{"formula": "Ho6Ni13Ga3", "sg": "Cmcm", "xc": "r2SCAN meta-GGA", "theoretical density [g cm⁻³]": 9.71, "energy relative to the most stable decomposition products [meV atom⁻¹]": 9, "density of states at the Fermi level [per eV per atom]": 0.50}
{"formula": "NiGa3", "sg": "No. 164", "xc": "r2SCAN meta-GGA", "shear modulus [GPa]": 41, "Young's modulus E [GPa]": 106}
{"formula": "(1 0 0)-oriented perovskite LaTiO3 surface", "sg": "No. 62", "xc": "r2SCAN meta-GGA", "ΔE_ads of undissociated NH3 at the r²SCAN level [eV]": -0.81}
{"formula": "Ag4HgGe2S7", "sg": "No. 9", "xc": "HSE06 hybrid DFT", "computed energy band gap [eV]": 1.6}
{"formula": "InSe", "sg": "No. 58", "observed": "InSe (phase not stated): band gap 1.2 eV (approximate); InSe (rhombohedral, R3m): smallest direct gap 1.35 eV", "xc": "HSE06 hybrid DFT", "computed minimum direct band gap [eV]": 1.86, "computed band gap including spin-orbit coupling [eV]": 1.17}
{"formula": "Pt6ZnAl", "sg": "No. 123", "xc": "r2SCAN meta-GGA", "volume per atom [Å³ per atom]": 15}
{"formula": "Zn2TaN3", "sg": "No. 36", "observed": "Zn2TaN3 (alloy, P63mc): band gap 2.4 eV (film, UV-Vis absorption)", "xc": "HSE06 hybrid DFT", "computed energy band gap [eV]": 3.5}
{"formula": "Hf4OsIrPd2Sn2AsTe", "sg": "R3m", "xc": "r2SCAN meta-GGA", "shear modulus [GPa]": 65, "Young's modulus E [GPa]": 171}
{"formula": "La7BiO12", "sg": "No. 148", "xc": "r2SCAN+rVV10", "theoretical density [g cm⁻³]": 6.29, "energy relative to the most stable decomposition products [meV atom⁻¹]": 63, "crystal binding energy relative to isolated atoms [eV atom⁻¹]": 6.70}
{"formula": "delafossite AgAlO2", "sg": "R-3m", "case": "Be on Al's site", "xc": "a hydrogen-like model (on r2SCAN's band mass)", "remark": "a hydrogen-like estimate", "trap depth of the deepest defect level, relative to the nearest band edge [eV]": 0.15, "acceptor ionization energy ΔEA from the valence band edge [eV]": 0.15}
{"formula": "ZrNi4Sn", "sg": "No. 216", "xc": "r2SCAN meta-GGA", "shear modulus [GPa]": 71, "Young's modulus E [GPa]": 188}
{"formula": "AlGeVO5", "sg": "No. 62", "xc": "r2SCAN meta-GGA", "shear modulus [GPa]": 55, "Young's modulus E [GPa]": 148}
{"formula": "SrCu2GeS4", "sg": "No. 152", "xc": "HSE06 hybrid DFT", "heat of formation [eV atom⁻¹]": -0.9}
{"formula": "(0 4 1)-oriented CaSn2Bi surface", "sg": "No. 63", "xc": "r2SCAN+rVV10", "workfunction [eV]": 4.0}
{"formula": "Cu2HfI6", "sg": "C2/m", "xc": "r2SCAN+D4", "theoretical density [g cm⁻³]": 5.56}
{"formula": "Rh", "sg": "Cm", "observed": "Rh (Fm-3m): cohesive energy 138 kcal/mol (heat of atomization); Rh (cubic, Fm-3m): density 12.4 g/cm³", "xc": "r2SCAN meta-GGA", "theoretical density [g cm⁻³]": 11.98, "energy relative to the most stable decomposition products [meV atom⁻¹]": 79, "crystal binding energy relative to isolated atoms [eV atom⁻¹]": 5.36, "density of states at the Fermi level [per eV per atom]": 1.30}
{"formula": "ThRuGaH2", "sg": "P63/mmc", "xc": "r2SCAN meta-GGA", "volume per atom [Å³ per atom]": 14}
{"formula": "Na3PbNb4O12", "sg": "Im-3", "case": "(100) surface", "xc": "r2SCAN meta-GGA", "surface energy σ [J/m^2]": 1.1}
{"formula": "Th2Ir2Pt4Ga", "sg": "C2/m", "xc": "r2SCAN meta-GGA", "heat of formation [eV atom⁻¹]": -1.0}
{"formula": "Rb3Al3TiO8", "sg": "No. 62", "xc": "r2SCAN+rVV10", "bulk elastic modulus [GPa]": 55}
{"formula": "BaTaO3", "sg": "No. 201", "xc": "r2SCAN meta-GGA", "remark": "the magnetic order is undecided", "max. atomic moment [μB]": 0.07, "magnetization [T]": 0.05, "magnitude of the spin polarisation P at the Fermi energy [%]": 99}
{"formula": "Pt2Sn2GeTe2", "sg": "No. 216", "xc": "r2SCAN+rVV10", "heat of formation [eV atom⁻¹]": -0.2}
{"formula": "Bi2OF4", "sg": "No. 63", "xc": "r2SCAN meta-GGA", "bulk elastic modulus [GPa]": 95}
{"formula": "Pd3In2P", "sg": "Cmcm", "case": "(010) surface", "xc": "r2SCAN meta-GGA", "ΔE_ads of undissociated H2O at the r²SCAN level [eV]": -0.54}